Simulation summary

At the rVV10 level, C2 Fe1 N2 S2 [P-1, No. 2] shows a magnetic moment of 0.0 μB per atom.

At the PBEsol level, Cr1 F6 Y1 [Fm-3m, No. 225] (same cell size and shape as YTiF6) shows a magnetic moment of 0.4 μB per atom.

According to LDA, Heusler ScCo2Sn (under 20 GPa) has a magnetic moment of 0.2 μB per atom. In experiments on ScCo2Sn (Fm-3m) at ambient pressure, the saturation moment per atom is 0.255 μB (at 4.2 or 5 K).

According to optB86b-vdW, Sr2Fe2OS2Cl2 [I4/mmm] (-2% uniaxial strain along [001]) has a magnetic moment of 0.9 μB per atom.

At the PBEsol level, Ag4 Sc1 Ti1 [P4/mmm, No. 123] shows a magnetic moment of 0.1 μB per atom.

At the HSE06 level, Mn2 Sb2 Sr1 [P-3m1, No. 164] (+1% equibiaxial strain in (0001)) (remark: not the ground state; doubtful: it relaxed to a cell whose proportions differ from the given one's by over 8%) shows a magnetic moment of 2.0 μB per atom.

At the PBEsol level, Co1 In1 Pt2 [P4/mmm, No. 123] shows a magnetic moment of 0.5 μB per atom.

At the LDA level, CoPt3 [Pm-3m] (-1.5% biaxial strain in the (001) plane) shows a magnetic moment of 0.7 μB per atom. In the lab, unstrained Co0.25Pt0.75 (Pm-3m) shows a saturation moment per atom of 0.61 μB.

According to r2SCAN+SOC, Al1 Co2 Rh1 [P4/mmm, No. 123] has a magnetic moment of 1.0 μB per atom.

According to PBEsol, Co1 Mn2 Zn1 [P4mm, No. 99] (under 5 GPa) (remark: doubtful) has a magnetic moment of 0.4 μB per atom.

According to AM05+SOC, Co1 Li3 O4 [Cmmm, No. 65] (remark: not the ground state) has a magnetic moment of 0.3 μB per atom.

According to LDA, Ag1 Al3 Ti2 [R-3m, No. 166] has a magnetic moment of 0.0 μB per atom.

At the HSE12 level, Sr2MnTeO6 [Fm-3m] (remark: not the ground state) shows a magnetic moment of 0.5 μB per atom.

At the r2SCAN level, F6 N1 O2 Pt1 [Cmmm, No. 65] (under 6 GPa) shows a magnetic moment of 0.1 μB per atom.

According to HSE06, Co3 Cr2 Mo1 Ta6 [Immm, No. 71] has a magnetic moment of 0.3 μB per atom.

At the LDA level, O4 Rb4 Ru1 [C2/m, No. 12] shows a magnetic moment of 0.2 μB per atom.